How well do first-principles methods describe Na3NpO4 (Fmmm)?

Volume. Calculations give 13.23 Å³/atom with r2SCAN+U, 13.52 Å³/atom with SevenNet-l3i5 (machine-learned potential), 13.2 Å³/atom with r2SCAN, 13.12 Å³/atom with PBEsol and 13.67 Å³/atom with PBE. Experiment gives 13.41 Å³/atom (298 K, diffraction).